First-principles data

Compound, Symmetry, System, Functional, Remark, Result, observed
rhombohedral MgScGaO4 (magnesium scandium gallium oxide), "R3m, No. 160", -, LDA, doubtful: it includes the strain energy of another functional's geometry, formation energy -3.04 eV per atom, -
hexagonal TiNb4AlC2 (titanium niobium aluminum carbide), "P-6m2, No. 187", -, PBEsol, -, lattice constant a 3.072 Å; lattice constant c 14.22 Å; density 6.722 g/cm³; mean distance to the nearest neighbour 2.353 Å; shortest distance between two atoms 2.165 Å, -
rhombohedral YAlO3 (yttrium orthoaluminate), "R-3c, No. 167", "substitutional Zn impurity at the Al site (ZnAl), sublattice concentration 1/8", PBE, -, lattice constant a 5.335 Å; lattice constant c 12.88 Å; mean distance from the doped site to its 6 nearest neighbours 2.038 Å; change in volume per atom 2.134 %, -
rhombohedral Ga3Al2As5 (gallium aluminum arsenide), "R3m, No. 160", "(11-20) facet, 4.1 Å thin film", PBE+D3(BJ), -, electron affinity 3.45 eV, -
cubic Rb2WCl6 (rubidium tungsten chloride), "Fm-3m, No. 225", "neutral vacant Cl site (VCl), 36-atom supercell", PBE, -, mean outward shift of the defect site's first shell of neighbours 0.279 Å; largest shift of a host atom 0.279 Å, -
Re3Co, P63/mmc, "(10-10) surface, 4.6 Å film", PBEsol, -, density of states within about 0.2 eV of the Fermi level 1.033 states/eV per atom, -
2H-TaS2, P63/mmc, "sheet, 1 layer", rVV10, -, formation energy -1.06 eV per atom, -
trigonal Mn3FeTe4 (manganese iron telluride), "P-3m1, No. 164", -, optB88-vdW, -, theoretical band gap 0.00 eV, -
monoclinic Hg2 S2 Se2 Te1 Zn3, "Pm, No. 6", -, r²SCAN, doubtful: it includes the strain energy of another functional's geometry, energy of mixing from Hg2Zn3S3Se2 and Hg2Zn3Te3Se2 in the R3m structure 14.50 meV/atom, -
monoclinic InScN2 (indium scandium nitride), "Cm, No. 8", "substitutional O impurity at the N site (ON) (site 2 of 6), sublattice concentration 1/18", r2SCAN+D3(BJ)-ATM, doubtful: it includes the strain energy of another functional's geometry, substitution energy -1.99 eV, -
Al7BSb4As4, Pm, -, MACE-MPA-0 (machine-learned potential), -, bulk modulus 61 GPa, -
zinc-blende ZnS(110), "F-43m, No. 216", 7.6 Å thin film, r²SCAN, -, ionization energy 6.32 eV, "ionisation energy = 7.5 eV ((110) face, photoemission)"
trigonal Al1 Ga1 N1 P1, "P3m1, No. 156", "substitutional Ge impurity at the Ga site (GeGa), sublattice concentration 1/9", PBEsol, -, substitution energy 1.28 eV, -
orthorhombic Hg4 Se1 Te3, "Pmm2, No. 25", -, PBEsol, -, volume 33.1 Å³ per atom, -
Sr3P4, Fdd2, "(010) surface, 12.9 Å film", PET-OMat-S (machine-learned potential), -, surface energy 0.48 J/m², -
monoclinic intermetallic Fe3Co2Ni, "P2/m, No. 10", -, PW91, -, theoretical band gap 0.00 eV, -